Simulation summary

r2SCAN meta-GGA run on C2 Sb1 V4 Zn1 [P-6m2, hexagonal] finished: n(Sb 5s) per atom summed over filled states = 1.6, occupied Sb 5s band centre relative to E_F = -10.45 eV, n(Sb 5p) per atom summed over filled states = 3.5
r2SCAN meta-GGA run on Ba1 Mg1 Sn1 [P4/nmm, tetragonal] finished: interband contribution to ε_2 at 3 eV = 18, interband contribution to ε_2 at 5 eV = 4.5
r2SCAN meta-GGA run on CaRhGa [P4/nmm] (remark: metallic, and in good metals electrons carry most of the heat) finished: B/G = 1.63, longitudinal sound velocity = 4.39 km s⁻¹, shear sound velocity = 2.55 km s⁻¹, average sound velocity = 2.83 km s⁻¹, Debye characteristic temperature = 305 K, lower limit of lattice thermal conductivity = 0.69 W/(m K)
r2SCAN+U run on Fe5 K3 O24 P6 [C2/c, monoclinic] finished: cell volume per atom = 14 Å^3/atom; vs experimental value: volume 14.05 Å³/atom (293 K, diffraction)
r2SCAN meta-GGA run on Mg1 Pt9 Sc2 [P4/mmm, tetragonal] finished: D(E_F) with spin-orbit interaction = 0.79 per eV per atom, cohesive energy with SOC = 5.59 eV per atom
r2SCAN meta-GGA run on As4 Ir3 Pd1 Sr2 [P-4m2, tetragonal] finished: average Bader charge of Sr = 1.41 e, average Bader charge of Ir = -0.69 e, average Bader charge of Pd = -0.25 e, average Bader charge of As = -0.12 e
r2SCAN meta-GGA run on Cr1 Ir1 P2 Sr1 [I-4m2, tetragonal] (remark: metallic, and in good metals electrons carry most of the heat) finished: B/G = 2.05, longitudinal sound velocity = 4.56 km s⁻¹, shear sound velocity = 2.48 km s⁻¹, average sound velocity = 2.77 km s⁻¹, Debye characteristic temperature = 311 K, lower limit of lattice thermal conductivity = 0.76 W/(m K)
r2SCAN meta-GGA run on Ba6Ag5 [Immm] finished: G = 10.0 GPa, Young's modulus of elasticity = 26.1 GPa, Poisson's ratio (μ) = 0.30, theoretical density = 5.56 g cm⁻³, bulk modulus B = 21.7 GPa, universal elastic anisotropy (A_U) = 0.25
r2SCAN shifted to the HSE06 gap run on Cs3 F8 Nb1 [P6_3mc, hexagonal] finished: n_⊥c (λ = 589 nm) = 1.55, index of refraction for c-polarized light (589 nm) = 1.56
r2SCAN+rVV10 run on Cl6 Dy1 Er1 [C2, monoclinic] finished: electron effective mass m* = 1.30 m_0
r2SCAN + spin-orbit coupling run on Cr1 Mn3 [P4/mmm, tetragonal] finished: MAE per unit volume = -0.11 MJ/m³, magnetic anisotropy energy (MAE) = -0.010 meV per magnetic atom, μ₀M_spin = 0.10 T
r2SCAN meta-GGA run on Ca6 Ni1 Sr2 [Fm-3m, cubic] finished: R(450 nm) = 60 %, R(550 nm) = 69 %, R(633 nm) = 68 %, R(650 nm) = 68 %